First-principles data

| Compound | Symmetry | Case | Theory | Result | measured |
|---|---|---|---|---|---|
| CuAu2Co | C2/m, no. 12 | - | PET-OMat-S (machine-learned potential) | shear modulus (Hill average) 32.69 GPa; Young's modulus (Hill average) 90.89 GPa; Poisson's ratio (Hill average) 0.390; longitudinal speed of sound in a polycrystal 3.570 km/s; transverse speed of sound in a polycrystal 1.514 km/s; elastic Debye temperature 206.5 K | - |
| SmLaRh2Cu2 | Imm2 | - | PET-OMat-S (machine-learned potential) | shear modulus (Hill average) 32.27 GPa; Young's modulus (Hill average) 87.76 GPa | - |
| NbScP2I2 | Pm, no. 6 | - | PET-OMAD-S+D3(BJ) (machine-learned potential) | shear modulus (Hill average) 18.77 GPa; Young's modulus (Hill average) 46.88 GPa; Poisson's ratio (Hill average) 0.249 | - |
| VBr2 | P-3m1, no. 164 | in the unit cell of VI2 | PET-OMat-S+D3(BJ) (machine-learned potential) | shear modulus (Hill average) 7.99 GPa; Young's modulus (Hill average) 16.80 GPa; elastic constant C11 45.90 GPa; elastic constant C12 4.16 GPa; elastic constant C13 -0.60 GPa; elastic constant C33 1.64 GPa | - |
| RuAsN | Pmn21, no. 31 | - | PET-OMat-S (machine-learned potential) | shear modulus (Hill average) 135.1 GPa; Young's modulus (Hill average) 332.9 GPa; Poisson's ratio (Hill average) 0.232; longitudinal speed of sound in a polycrystal 6.853 km/s; transverse speed of sound in a polycrystal 4.048 km/s; elastic Debye temperature 571.5 K | - |
| cubic perovskite LaScO3 | - | in the unit cell of ScInO3 | SevenNet-0 (machine-learned potential) | shear modulus (Hill average) 85.31 GPa; Young's modulus (Hill average) 217.5 GPa; elastic constant C11 312.5 GPa; elastic constant C12 84.89 GPa; elastic constant C44 70.24 GPa; Poisson's ratio (Hill average) 0.275 | - |
| Sn2TeS | P4/mmm, no. 123 | - | SevenNet-l3i5 (machine-learned potential) | shear modulus (Hill average) 20.71 GPa; Young's modulus (Hill average) 54.14 GPa; elastic constant C11 73.99 GPa; elastic constant C12 49.63 GPa; elastic constant C13 16.59 GPa; elastic constant C33 108.0 GPa | - |
| NbN | I41md, no. 109 | - | LDA | shear modulus (Hill average) 257.9 GPa; Young's modulus (Hill average) 622.8 GPa; elastic constant C11 758.6 GPa; elastic constant C12 168.9 GPa; elastic constant C13 165.1 GPa | NbN (phase not stated): shear modulus = 156 GPa (isotropic average); NbN (ε, hexagonal, P63/mmc): Young's modulus = 480 GPa |
| Fe3RhN | Pm-3m | - | PET-OMat-S (machine-learned potential) | shear modulus (Hill average) 48.16 GPa; Young's modulus (Hill average) 129.3 GPa; elastic constant C11 236.2 GPa; elastic constant C12 87.39 GPa; elastic constant C44 35.74 GPa; Poisson's ratio (Hill average) 0.343 | - |
| fcc Pd | - | - | MACE-MPA-0 (machine-learned potential) | shear modulus (Hill average) 46.28 GPa; Young's modulus (Hill average) 125.1 GPa; elastic constant C11 170.7 GPa; elastic constant C12 125.5 GPa; elastic constant C44 74.47 GPa | shear modulus = 48 GPa (fcc, 293 K), Young's modulus = 112 GPa (in tension), C11 = 227.1 GPa (single crystal, 300 K), C12 = 176 GPa (fcc, 298 K), C44 = 71.7 GPa (single crystal) |
| Sn3HfS5Se3 | Pm, no. 6 | - | MACE-MPA-0+D3(BJ) (machine-learned potential) | shear modulus (Hill average) 21.95 GPa; Young's modulus (Hill average) 54.90 GPa; Poisson's ratio (Hill average) 0.251 | - |
| Tl2Ga3InP6 | P-4m2, no. 115 | - | PET-OMAD-S (machine-learned potential) | shear modulus (Hill average) 31.62 GPa; Young's modulus (Hill average) 81.97 GPa; elastic constant C11 115.5 GPa; elastic constant C12 31.44 GPa; elastic constant C13 52.73 GPa; elastic constant C33 98.05 GPa | - |